First-principles data

r2SCAN run on AlGa3AsSb3 [P3m1], -3% uniaxial strain along [11-20] finished: minimum optical phonon frequency ω_min at the Γ point (imaginary modes negative) = 39.31 cm^-1
v2-sregTM run on V2TaS6 [R-3] finished: N(E) within ~0.2 eV of EF = 0.553 states/eV per atom, spin polarization ratio near the Fermi energy = 72.42 %, highest spin moment of any atom = 1.317 Bohr magnetons
RS-DDH run on Al2Zn3S5Se [R3], -1.5% biaxial strain in the (0001) plane, other dimensions held finished: theoretical energy band gap = 3.89 eV
PBEsol run on CuHg2AlSe4 [I-4] finished: E_f = -0.41 eV atom⁻¹
HISS run on Ge5S2Se2Te [R3m] finished: V/N = 23.6 Å³ per atom
PBEsol run on hexagonal LiO, -0.5% uniaxial strain along [11-20] finished: ΔE vs. the undeformed cell = 0.156 meV/atom, uniaxial stress (tension positive) = -0.774 GPa
PBEsol run on MoV [Pm-3m], 1 + 1 superlattice (remark: doubtful: two programs disagree under PBEsol) finished: EPC constant λ = 0.304
PBEsol run on Al3Mo4 [I4/mmm] finished: bulk modulus = 190 GPa
r2SCAN run on AlIn4PAs4 [Imm2], at 3 GPa finished: V/N = 25.6 Å³ per atom
TASK run on Ba2SiS4 [Ama2] (remark: doubtful) finished: effective mass of electrons = 0.69 m0
PBEsol run on La4PAsSb2 [P2/m] finished: E_f = -1.38 eV atom⁻¹
r2SCAN run on PdCo4Ni [P2/m] finished: ⟨dNN⟩ (Ni site, 12-fold coordination) = 2.549 angstrom
PET-MAD-S 1.6 (machine-learned potential) run on MgSr2Se3 [Immm] finished: G_Hill = 30.13 GPa, VRH-averaged elastic modulus E = 75.21 GPa, ν (Hill average) = 0.248, longitudinal wave velocity of the polycrystalline aggregate = 4.516 km/s, transverse acoustic velocity vT in polycrystalline form = 2.613 km/s, ΘD (elastic) = 286.5 K
PET-OMAD-S (machine-learned potential) run on PdNi3O4 [Fmmm] finished: transverse acoustic velocity vT in polycrystalline form = 2.650 km/s, ΘD (elastic) = 410.1 K
PET-OMat-S (machine-learned potential) run on Ti8Mo2CoNi [I4/mmm] finished: E_f = -0.15 eV atom⁻¹
AM05 run on zincite (ZnO), -0.8% biaxial strain in the (10-10) plane finished: ΔE vs. the undeformed cell = 0.966 meV/atom, direction-averaged in-plane stress σip (positive for tension) = -1.697 GPa
r2SCAN run on PbSn3Rh2 [Fmm2], at 6 GPa finished: V/N = 19.4 Å³ per atom
r2SCAN run on TiRb2Cl6 [P-3m1] (remark: without LO-TO splitting) finished: highest optical phonon frequency at Γ = 324 cm^-1
rVV10 run on Sn2SiS2Se4 [P3m1], at 3 GPa finished: V/N = 22.6 Å³ per atom
r2SCAN run on VCu2Al [Fm-3m] finished: mass density = 6.595 g/cm3, mean nearest-neighbour distance = 2.559 angstrom, lattice constant a = 5.910 angstrom, ⟨dNN⟩ (Cu site, 8-fold coordination) = 2.559 angstrom
optPBE-vdW run on MoAs2 [C2/m], at 5 GPa finished: V/N = 17.0 Å³ per atom [measured: MoAs2 (C2) at ambient pressure: volume = 16.77 Å³/atom (diffraction)]
PET-OMAD-S (machine-learned potential) run on AlAgSiTe2Se2 [C2] finished: V/N = 26.7 Å³ per atom
HSE06+D3(BJ) run on AlSe [R-3m] finished: E_f = -0.78 eV atom⁻¹
SCAN+rVV10 run on GaAl4N5 [Immm], at 3 GPa finished: theoretical energy band gap = 3.84 eV